First-principles data

calcium oxide, +2.4% biaxial strain in the (001) plane / DFT-PBEsol / calculated band gap Eg: 3.41 eV; vs experimental value: unstrained CaO (Fm-3m): band gap 7.0 eV
iridium monosilicide [No. 62], on the lattice of NiSi / optB86b-vdW / calculated band gap Eg: 0.00 eV
monoclinic indium tantalate, on the lattice of YTaO4 / HSEsol / calculated band gap Eg: 4.78 eV
Ba2PdO3 [No. 71] / DFT (LDA) / calculated band gap Eg: 0.00 eV
potassium tetrafluoroaurate [No. 140], on the lattice of KBrF4 / HSE06@PBE / calculated band gap Eg: 4.61 eV
LuNi2Ga2 [No. 139] / SCAN / calculated band gap Eg: 0.00 eV
ordered Mg0.5Cd0.5Se [No. 115] / PBE0@PBE / calculated band gap Eg: 3.11 eV
NiAs-type SnCu / PBEsol+SOC / calculated band gap Eg: 0.00 eV
aluminum arsenide, +2.25% uniaxial strain along [111], other dimensions held / GW (G0W0@PBE) / calculated band gap Eg: 2.01 eV; vs experimental value: unstrained AlAs (F-43m): band gap 2.16 eV (approximate)
hcp scandium [No. 194] / DFT-PBE / calculated band gap Eg: 0.00 eV; vs experimental value: band gap 0 eV (a metal, no gap)
NaCl-type cesium hydride / DFT-PBE / calculated band gap Eg: 2.34 eV; vs experimental value: band gap 4.4 eV (at zero pressure)
zinc-blende ZnS [F-43m], +0.5% uniaxial strain along [111] / GW (G0W0@PBE) / calculated band gap Eg: 3.34 eV; vs experimental value: unstrained ZnS (cubic, F-43m): band gap 3.8 eV (single crystal)
B1 sodium fluoride, at 1.5 GPa / DFT-PBEsol / calculated band gap Eg: 6.33 eV; vs experimental value: NaF (Fm-3m) at ambient pressure: band gap 11.5 eV
half-Heusler HfPdSn / DFT-PBEsol (remark: doubtful) / calculated band gap Eg: 0.41 eV
CsCl-type YCu, on the lattice of YAg / DFT (r2SCAN) / calculated band gap Eg: 0.00 eV; vs experimental value: unstrained YCu (B2 (CsCl type), Pm-3m): band gap 0 eV (a metal, no gap)
gallium phosphide / DFT (r2SCAN) / calculated band gap Eg: 1.91 eV; vs experimental value: band gap 2.27 eV